Computed values

Calculations on an ultrathin sheet of CoCl2 (cobaltous chloride) (+2.4% biaxial strain in its plane) with PET-OMat-S (machine-learned potential) yield a softest optical mode frequency at q = 0 (negative if unstable) of 142.1 1/cm.
Calculations on half-Heusler BiNiY with SevenNet-l3i5 (machine-learned potential) yield a softest optical mode frequency at q = 0 (negative if unstable) of 120.5 1/cm.
Calculations on Ta2O5 (ditantalum pentoxide) (Cmmm) (-3% uniaxial strain along [100]) with PET-OMat-S (machine-learned potential) yield a strain energy Es of 9.816 meV/atom and a σ (uniaxial, tension positive) of -7.284 GPa.
With GGA-PBEsol, we obtain for gamma-phosphorus(V) nitride (Imm2) (+2.4% biaxial strain in the (001) plane) a static k value of 10.6. Experimentally, P3N5 (amorphous) has a static permittivity of 4.4 (film, 298 K, plasma-deposited, independent of frequency).
With GGA-PBEsol, we obtain for PtRb2C2 (P-3m1) (on the lattice of K2PtC2) a calculated energy band gap of 1.17 eV.
Calculations on CsBr (caesium bromide) (Fm-3m) (on the lattice of CsCl) with LDA (remark: without LO-TO splitting) yield a highest Γ-point phonon frequency of 111 1/cm. In experiments on unstrained CsBr (Pm-3m), the highest zone-centre phonon is 76.39 cm⁻¹ (measured phonon dispersion).
Calculations on InZnScO4 (R3m) (+1.5% biaxial strain in the (0001) plane) with PET-OMat-S (machine-learned potential) yield a strain energy Es of 5.340 meV/atom and a mean biaxial stress (tension positive) of 4.193 GPa.
With PBE+D4, we obtain for K3SbTe4 (I-43m) an incompressibility of 14 GPa.
Calculations on OsNbLi2S6 (R-3) (at 8 GPa) with GGA-PBEsol yield a volume per atom of 15.5 A^3/atom.
With rSCAN, we obtain for AuPt (R-3m) a DOS near EF (about ±0.2 eV) of 0.530 states/eV per atom and an average Fermi velocity of 6.970 10⁵ m/s.
With GGA-PBEsol, we obtain for NbW2Ta2C5 (C2) (at 8 GPa) a calculated energy band gap of 0.00 eV.
With MACE-MPA-0 (machine-learned potential), we obtain for PdRuGe (P4/nmm) a volume per atom of 15.4 A^3/atom.
Calculations on Al3B5N4P4 (Cm) with GGA-PBE yield a formation enthalpy of -0.34 eV atom⁻¹.
With PBE+U, we obtain for V5K2Rb2O12 (P-3m1) a magnetic moment of 0.24 μB per atom.
With r2SCAN+D3(BJ), we obtain for SnPtS4 (P3m1) a modulus of rigidity (Hill average) of 26.62 GPa, a Hill-averaged Young's modulus of 66.18 GPa, an elastic stiffness constant C11 of 166.1 GPa, an elastic stiffness constant C12 of 46.54 GPa and an elastic stiffness constant C13 of 15.63 GPa.
Calculations on Y2GaInN4 (P-42m) with GGA-PBE yield a density of 5.413 g/cm^3, an average nearest-neighbor distance of 2.112 angstrom, an a-axis lattice constant of 5.086 angstrom, a lattice parameter c of 4.962 angstrom and an avg. NN distance at the Y site (4 neighbors) of 2.245 angstrom.
Calculations on MoWSe3Te (P3m1) (-2.4% biaxial strain in the (0001) plane) with r2SCAN+D3(BJ) yield a me* of 0.55 m₀.
Calculations on PdPtFeCr (Pmm2) (+2.25% shear strain between [001] and [010]) with CHGNet 0.3.0 (machine-learned potential) yield a strain energy Es of 0.774 meV/atom and a shearing stress of 0.840 GPa.
With LDA, we obtain for SnGeO4 (Cmmm) a calculated energy band gap of 0.92 eV.
With GGA-PBE, we obtain for AlGa2GdO6 (Cm) (at 3 GPa) a magnetic moment of 0.70 μB per atom.
With GGA-PBE, we obtain for Ga3As2Sb (Cm) an a-axis lattice constant of 21.73 angstrom, a cell parameter along the b axis of 4.191 angstrom, a lattice parameter c of 7.251 angstrom, a density of 5.127 g/cm^3, an average nearest-neighbor distance of 2.527 angstrom and a conventional-cell β of 109.4 °.
With GGA-PBEsol, we obtain for CoNi4Si10 (Immm) a longest Si bond length in the first coordination shell of 2.709 angstrom.
Calculations on rhombohedral barium metatitanate (-3% biaxial strain in the (0001) plane) with rigid-ion Morse (force field) (remark: doubtful) yield a strain energy Es of 29.64 meV/atom and a mean biaxial stress (tension positive) of -13.05 GPa.
With GGA-PBEsol, we obtain for trigonal Sc3LaB4O12 (-3% uniaxial strain along [1-100]) a calculated energy band gap of 4.34 eV.
Calculations on CuNi4La (P-6m2) with GGA-PBEsol yield a formation enthalpy of -0.26 eV atom⁻¹. As measured, CuNi4La (P6/mmm) has a formation enthalpy of -34.2 kcal/mol (298 K, aluminum solution calorimetry).
Calculations on WTaC2 (Pmm2) with revTPSS yield a DOS near EF (about ±0.2 eV) of 0.608 states/eV per atom and an average Fermi velocity of 3.754 10⁵ m/s.
Calculations on Re2YSiC (Cmcm) (+1.5% uniaxial strain along [001], other dimensions held) with SevenNet-0 (machine-learned potential) yield a strain energy Es of 2.970 meV/atom and a σ (uniaxial, tension positive) of 3.945 GPa.
Calculations on MnCl2 (manganous chloride) (C2/m) with revPBE yield a largest on-site spin moment of 4.501 μB.
With r²SCAN, we obtain for Mg2SiO4 (dimagnesium silicate) (P-3m1) (at 7.5 GPa) a density of 3.394 g/cm^3, an average nearest-neighbor distance of 1.747 angstrom and a minimum distance from Mg to any other atom of 2.002 angstrom. In experiments on Mg2SiO4 (forsterite, Pnma) at ambient pressure, the density is 3.222 g/cm³ (298 K, specific gravity).
With GGA-PBE, we obtain for AgAlTe2 (silver aluminum ditelluride) (P-3m1) (+3% biaxial strain in the (0001) plane, other dimensions held) an average nearest-neighbor distance of 2.951 angstrom, a shortest bond length from Al to its first coordination sphere of 2.900 angstrom and a longest Al bond length in the first coordination shell of 2.900 angstrom.
Calculations on ordered Sn0.375Si0.625 (Cmm2) with HSEsol yield a calculated energy band gap of 0.25 eV.
Calculations on InGaNSb (R3m) with GGA-PBEsol yield a volume per atom of 21.4 A^3/atom.